Calculated properties

At the LDA+U level, Sr3VMnO8 (strontium vanadium manganese oxide) [R3m, rhombohedral] shows a CBM effective mass of 1.70 m_e.
According to GGA-PBEsol, TaNb7N8 [Fmm2] (-3% uniaxial strain along [001], other dimensions held) (remark: doubtful: the average over energy may be far from the value at the Fermi level itself, and can even change the other way) has a mean density of states in a window of roughly ±0.4 eV centred on EF of 0.111 states/eV per atom.
According to GGA-PBEsol, PbSi7C8 [P3m1, trigonal] (remark: doubtful: the gap is so narrow that the bands may be crossed or inverted) has a calculated band-gap energy of 0.05 eV.
According to GGA-PBEsol, the Hf-Ru-Ni compound Hf2RuNi [P4/mmm, tetragonal] (biaxially strained by -1% in the (001) plane) has an average in-plane stress (σxx + σyy)/2 (tensile > 0) of -2.937 GPa.
Measurements on unstrained Ge (Fd-3m) find a volume of 22.64 Å³/atom (298 K, diffraction). At the PET-OMat-S (machine-learned potential) level, 4H-Ge (biaxially strained by -1.2% in the (0001) plane) shows a volume per atom of 23.5 Å³/atom.
At the PBE+D3(BJ) level, GaIn3Se2S2 [R3m, rhombohedral] (biaxially strained by -0.5% in the (0001) plane) shows a volume per atom of 26.3 Å³/atom.
Experimentally, CdSe (P63mc) has a band gap of 1.7 eV (bulk). At the r2SCAN meta-GGA level, wurtzite CdSe [P63mc, hexagonal] shows a calculated smallest direct gap of 1.088 eV.
According to GGA-PBEsol, LiC (lithium carbide) [Immm, orthorhombic] (biaxially strained by +3% in the (001) plane) has a lowest q = 0 optical phonon frequency ν_opt (minus sign if imaginary) of 290.6 1/cm.
At the GW (G0W0 from PBE) level, Ti2N2O [Cmc21, orthorhombic] (uniaxial ε_[100] = -4.5%, ε⊥ = 0) shows a calculated smallest direct gap of 3.627 eV.
According to GGA-PBE, the Cr-Tl compound Cr2Tl [I4/mmm, tetragonal] ([001] axis strained uniaxially by +1.5%) has a volume per atom of 15.4 Å³/atom.
At the GGA-PBEsol level, Si2COS [Cc] (-2.4% uniaxial strain along [010], other dimensions held) (remark: doubtful) shows a CBM effective mass of 0.64 m_e.
At the GGA-PBE level, anti-Ruddlesden-Popper Sr4Sb2O shows a volume per atom of 31.1 Å³/atom.
According to GGA-PBEsol, HfZr2TiO8 [C222] (-1% biaxial strain in the (001) plane) (remark: doubtful) has a hole effective mass (harmonic mean over directions) of 2.651 m_e.
At the LDA+U level, CoSnPF [P4/mmm, tetragonal] shows a volume per atom of 16.3 Å³/atom.
According to GGA-PBEsol, ZnCdSi2S6 [R3, rhombohedral] ([11-20], [1-100] shear strain component = +3.38%) has an average nearest-neighbor distance of 2.273 Å, a minimum distance from Cd to its nearest neighbors of 2.532 Å and a maximum distance from Cd to its first-shell neighbors of 2.541 Å.
At the optB88-vdW level, MgLa6Al [P4/mmm] (remark: doubtful: it includes the strain energy of another functional's geometry) shows a heat of formation of -0.11 eV atom⁻¹.
According to GFN1-xTB (tight binding), TiMo2ReS8 [Imm2] (remark: doubtful: it relaxed to a cell whose proportions differ from the given one's by over 8%) has a volume per atom of 17.1 Å³/atom.
Experimentally, CsPbCl3 (Pm-3m) has a volume of 35.22 Å³/atom (diffraction). At the DFT-LDA level, CsPbCl3 (cesium lead chloride) [R3m, rhombohedral] shows a volume per atom of 33.1 Å³/atom.
At the r2SCAN meta-GGA level, Sr2HfZrO6 [P21/c] shows a CBM effective mass of 0.69 m_e.
According to DFT-LDA, ScGaN2 [P3m1] has a CBM effective mass of 0.21 m_e.
According to GGA-PBE, Li4MnCo3O8 (lithium manganese cobalt oxide) [R-3m, rhombohedral] (biaxially strained by -1% in the (0001) plane) (remark: doubtful: the average over energy may be far from the value at the Fermi level itself, and can even change the other way) has a spin polarization near EF of -74.62 %.
According to PET-OMAD-S (machine-learned potential), klockmannite CuSe (biaxially strained by -2.4% in the (0001) plane) has an energy difference ΔE with respect to the unstrained lattice of 15.33 meV atom⁻¹ and an average in-plane stress (σxx + σyy)/2 (tensile > 0) of -5.526 GPa.
In experiments on AlBaBO3F2 (P-62c), a = 4.888, c = 9.403 Å (single crystal, 296 K, single-crystal X-ray diffraction). According to GGA-PBEsol, AlBaBO3F2 [P-62c, hexagonal] has an a-axis lattice constant of 4.871 Å, a cell parameter along the c axis of 9.299 Å, a calculated density of 4.538 g/cm3 and an average nearest-neighbor distance of 1.730 Å.
In experiments on unstrained Se (trigonal, P3121), the hole mass is 1.4 m_e (density-of-states). At the PBE+D3(BJ) level, trigonal Se [P3221] (+2% uniaxial strain along [0001], other dimensions held) (remark: doubtful: the gap is so narrow that the bands may be inverted) shows a hole effective mass (harmonic mean over directions) of 0.213 m_e.